* HfSiC₂ (No. 156), ε_[0001] = -1%, uniaxial: MACE-MPA-0 (machine-learned potential) (remark: doubtful: it relaxed to a cell whose proportions differ from the given one's by over 8%) cell volume per atom 13.0 Å3/atom
* yttrium iron silicide (Y₄Fe₉Si₅) (No. 160): PBE cell volume per atom 14.7 Å3/atom
* Au-In-Sn compound Au₂In₆Sn (No. 164), -1.2% (0001) biaxial strain: PBEsol cell volume per atom 25.0 Å3/atom
* copper silver gallium selenide (CuAgGa₂Se₄) (No. 82): SevenNet-l3i5 (machine-learned potential) cell volume per atom 24.2 Å3/atom
* rock-salt barium sulfide (No. 225): PBE cell volume per atom 33.6 Å3/atom [experimental value: volume 32.58 Å³/atom (diffraction)]
* L12 LuGa₃, ε_[111] = +1.5%, uniaxial: PBE cell volume per atom 18.9 Å3/atom [experimental value: unstrained LuGa3 (Pm-3m): volume 18.11 Å³/atom (diffraction)]
* RuIrGeSi (Pmn21): PBEsol cell volume per atom 14.0 Å3/atom
* Co-Ni-Al compound Co₄NiAl₅ (No. 83), -3.6% (001) biaxial strain: PBEsol cell volume per atom 11.2 Å3/atom